Task: estimate the GLLB-SC result for gallium aluminum oxide (GaAlO3) [Cm, No. 8] (-3% isotropic strain within the (010) plane).
Answer: electron effective mass m* 0.37 m_e

Task: estimate the GLLB-SC result for SiO2 [P6222] (+2.4% biaxial strain in the (10-10) plane) (remark: doubtful: the differences between the cells may be largely numerical noise or rounding).
Answer: electron effective mass m* 0.56 m_e
When SiO2 (amorphous) is measured, the electron mass is 0.5 m_e (film, tunnelling effective mass, thermally grown thin oxide, Fowler-Nordheim tunnelling).

Q: What does LDA give for barium zirconium titanium oxide (Ba2ZrTiO6) [Amm2, No. 38] (strained +3.38% in shear between [010] and [100])?
A: The electron effective mass m* is 0.72 m_e.

Task: estimate the PBE result for tin carbide (SnC) [P63mc, No. 186].
Answer: electron effective mass m* 0.07 m_e

Q: What does PBE give for potassium copper antimonide (K2CuSb) [Cmcm, No. 63] (under biaxial strain of +2% in the (001) plane, other dimensions fixed)?
A: The electron effective mass m* is 0.24 m_e.

Q: What does PBEsol give for lanthanum bismuth aluminum oxide (LaBiAl2O6) [P42/mcm, No. 132]?
A: The electron effective mass m* is 0.46 m_e.

Task: estimate the PBEsol result for Y3LuO6 [R3] (+1.2% biaxial strain in the (0001) plane).
Answer: electron effective mass m* 0.45 m_e

Task: estimate the PBEsol result for ZrSn2GeS4Se4 [C2, No. 5].
Answer: electron effective mass m* 0.75 m_e

Q: What does PBE give for rock salt CaS (-1.5% isotropic strain within the (001) plane) (remark: doubtful)?
A: The electron effective mass m* is 0.42 m_e.

Q: What does mBJ give for potassium bismuth hafnium oxide (KBiHf2O6) [Amm2, No. 38] (under 8 GPa pressure)?
A: The electron effective mass m* is 1.41 m_e.

Q: What does GLLB-SC give for ScGe2SbTe5 [P3m1, No. 156]?
A: The electron effective mass m* is 0.59 m_e.

Q: What does PBE give for 2H-SiC (+2.4% isotropic strain within the (10-10) plane)?
A: The electron effective mass m* is 0.37 m_e.
Experiment gives unstrained SiC (phase not stated) an electron mass of 0.6 m_e.

Task: estimate the rSCAN result for B1 AgCl (uniaxial strain ε = +0.75% along [110]).
Answer: electron effective mass m* 0.28 m_e
In the lab, unstrained AgCl (Fm-3m) shows an electron mass of 0.43 m_e (polaron).

Task: estimate the rev-vdW-DF2 result for ScB5N6 [Cm, No. 8] (remark: doubtful).
Answer: electron effective mass m* 1.19 m_e

Q: What does LDA give for scandium aluminum indium nitride (Sc3AlIn2N6) [P31m, No. 157]?
A: The electron effective mass m* is 0.24 m_e.

Q: What does LDA give for cubic TiSrO3 [Pm-3m, No. 221] (-0.75% isotropic strain within the (001) plane)?
A: The electron effective mass m* is 0.51 m_e.
Experimentally, TiSrO3 (Pm-3m) has an electron mass of 1.8 mₑ (roughly, a density-of-states mass, at light doping, below 9 K, from the electronic specific heat, on Nb-doped single crystals).

Q: What does PBEsol give for strontium calcium titanium oxide (SrCaTi2O6) [Cmcm, No. 63] (+2% isotropic strain within the (001) plane) (remark: doubtful)?
A: The electron effective mass m* is 0.68 m_e.

Q: What does PBEsol give for Sb2O3 [Fdd2, No. 43]?
A: The electron effective mass m* is 0.92 m_e.

Task: estimate the TPSS result for aluminum indium gallium nitride (AlIn2GaN4) [Cm, No. 8].
Answer: electron effective mass m* 0.09 m_e

Q: What does PW91 give for rock-salt GaN [Fm-3m] (-0.8% uniaxial strain along [111])?
A: The electron effective mass m* is 0.22 m_e.
As measured, unstrained GaN (P63mc) has an electron mass of 0.2 m_e.

Task: estimate the GLLB-SC result for a two-dimensional structure of WSSe (uniaxial strain of +3% in the sheet plane, transverse to the shortest primitive vector).
Answer: electron effective mass m* 0.34 m_e

Task: estimate the PBEsol result for BiNaSeTe [P3m1, No. 156].
Answer: electron effective mass m* 0.28 m_e

Q: What does PBEsol give for thortveitite (Sc2Si2O7) [C2/m, No. 12] (under biaxial strain of -3% in the (001) plane, other dimensions fixed)?
A: The electron effective mass m* is 1.91 m_e.

Q: What does LAK give for Pb2OSe [P-4m2]?
A: The electron effective mass m* is 0.13 m_e.